First-principles data

Q: What does hybrid DFT (HSE06) give for AgLiO (I4/mmm)?
A: The volume is 13.3 Å³ per atom.

Q: What does DFT (r2SCAN) give for Bi5Ga2O12 (C2/m)?
A: The volume is 13.5 Å³ per atom.

Q: What does DFT (r2SCAN) give for LiCo2S4 (Fd-3m)?
A: The volume is 15.6 Å³ per atom.

Task: estimate the hybrid DFT (HSE06) result for Ag6GeO8S (I4_1/amd).
Answer: volume 14.6 Å³ per atom
In the lab, it shows a volume of 14.42 Å³/atom (diffraction).